Q: What does SevenNet-0 (machine-learned potential) give for tetragonal Co$_{6}$ZrHfB (space group P4mm, No. 99) (remark: doubtful: it relaxed to a cell whose proportions differ from the given one's by over 8%; without LO-TO splitting)?
A: The highest optical phonon frequency at Γ is 560 cm⁻¹.

Task: estimate the PBEsol result for hexagonal SiSn (space group P6$_{3}$mc, No. 186) (+2% uniaxial deformation along [1-100], cell otherwise fixed) (remark: without LO-TO splitting).
Answer: highest optical phonon frequency at Γ 334 cm⁻¹

Q: What does PET-OMat-S (machine-learned potential) give for γ-ZrH (space group P4$_{2}$/mmc, No. 131) (at a pressure of 6 GPa) (remark: without LO-TO splitting)?
A: The highest optical phonon frequency at Γ is 1375 cm⁻¹.

Task: estimate the SevenNet-l3i5 (machine-learned potential) result for rhombohedral ZnCaO$_{2}$ (space group R3m, No. 160) (remark: without LO-TO splitting).
Answer: highest optical phonon frequency at Γ 516 cm⁻¹

Q: What does PBEsol give for orthorhombic NbTaC$_{2}$ (space group Pmma, No. 51) (remark: without LO-TO splitting)?
A: The highest optical phonon frequency at Γ is 749 cm⁻¹.

Task: estimate the LDA result for SnCSi6 (space group R3m) (remark: without LO-TO splitting).
Answer: highest optical phonon frequency at Γ 579 cm⁻¹

Q: What does r²SCAN give for CaF2-type Ga$_{2}$Pt ((001)-plane biaxial strain: +1.6%, cell clamped out of plane) (remark: without LO-TO splitting)?
A: The highest optical phonon frequency at Γ is 159 cm⁻¹.

Q: What does PET-MAD-S 1.6+D3(BJ) (machine-learned potential) give for rhombohedral BiNaF4 (space group R-3m, No. 166) (remark: without LO-TO splitting)?
A: The highest optical phonon frequency at Γ is 435 cm⁻¹.

Q: What does PBE+D3(BJ) give for NbSe2Br2 (space group C2/m) (+3.6% biaxial strain in the (001) plane) (remark: without LO-TO splitting)?
A: The highest optical phonon frequency at Γ is 332 cm⁻¹.

Q: What does GFN1-xTB (tight binding) give for tetragonal GaInPAs (space group P-4m2, No. 115) ((110) in-plane biaxial strain of -3.6%) (remark: without LO-TO splitting)?
A: The highest optical phonon frequency at Γ is 373 cm⁻¹.

Experiment gives unstrained C (diamond, Fd-3m) a highest zone-centre phonon of 1331 cm⁻¹ (Raman).
Task: estimate the rev-vdW-DF2 result for C (space group R-3m) (+2% biaxial strain in the (0001) plane, other dimensions held) (remark: without LO-TO splitting).
Answer: highest optical phonon frequency at Γ 1464 cm⁻¹

Q: What does r²SCAN give for ScY2AlN4 (space group Cmmm) (remark: without LO-TO splitting)?
A: The highest optical phonon frequency at Γ is 680 cm⁻¹.

In experiments on unstrained Ga (Cmce), the highest zone-centre phonon is 246 cm⁻¹ (Raman scattering).
Q: What does PBEsol give for Ga-I ((100) in-plane biaxial strain of +3.6%) (remark: without LO-TO splitting)?
A: The highest optical phonon frequency at Γ is 231 cm⁻¹.

Q: What does Tersoff (force field) give for trigonal SiGe$_{7}$ (space group P3m1, No. 156) (uniaxially strained by -4.5% along [0001]) (remark: without LO-TO splitting)?
A: The highest optical phonon frequency at Γ is 451 cm⁻¹.

Q: What does PBEsol give for trigonal C$_{3}$Si (space group P3m1, No. 156) (sheared by +2.4% between the [0001] and [1-100] axes) (remark: without LO-TO splitting)?
A: The highest optical phonon frequency at Γ is 1104 cm⁻¹.

Task: estimate the PBE result for cubic Li$_{4}$OS (space group P-43m, No. 215) (remark: without LO-TO splitting).
Answer: highest optical phonon frequency at Γ 697 cm⁻¹

Task: estimate the PET-OMat-S (machine-learned potential) result for tetragonal Ni$_{3}$Ir$_{3}$Mn$_{2}$ (space group P4mm, No. 99) (remark: without LO-TO splitting).
Answer: highest optical phonon frequency at Γ 254 cm⁻¹

As measured, unstrained BN (hexagonal, AA' stacking, P63/mmc) has a highest zone-centre phonon of 1366 cm⁻¹ (Raman spectroscopy).
Q: What does rev-vdW-DF2 give for h-BN ((0001)-plane biaxial strain: -2.25%, cell clamped out of plane) (remark: without LO-TO splitting)?
A: The highest optical phonon frequency at Γ is 1474 cm⁻¹.

Q: What does PBEsol give for orthorhombic AlGa$_{2}$As$_{3}$ (space group Imm2, No. 44) (+3% uniaxial deformation along [010], cell otherwise fixed) (remark: without LO-TO splitting)?
A: The highest optical phonon frequency at Γ is 341 cm⁻¹.

Task: estimate the PBE result for a two-dimensional crystal of ZnSn$_{2}$O$_{3}$ (remark: without LO-TO splitting).
Answer: highest optical phonon frequency at Γ 526 cm⁻¹

Q: What does rev-vdW-DF2 give for hexagonal MoTaS$_{4}$ (space group P-6m2, No. 187) (remark: without LO-TO splitting)?
A: The highest optical phonon frequency at Γ is 446 cm⁻¹.

Task: estimate the PBEsol result for a two-dimensional crystal of Sb$_{2}$SeTe$_{2}$ (remark: without LO-TO splitting).
Answer: highest optical phonon frequency at Γ 186 cm⁻¹

Q: What does SevenNet-l3i5+D3(BJ) (machine-learned potential) give for rhombohedral NbTaLiNaO$_{6}$ (space group R3, No. 146) (remark: without LO-TO splitting)?
A: The highest optical phonon frequency at Γ is 897 cm⁻¹.

Q: What does GFN1-xTB (tight binding) give for CaF2-type CoSi$_{2}$ (uniaxially strained by -0.5% along [111]) (remark: without LO-TO splitting)?
A: The highest optical phonon frequency at Γ is 339 cm⁻¹.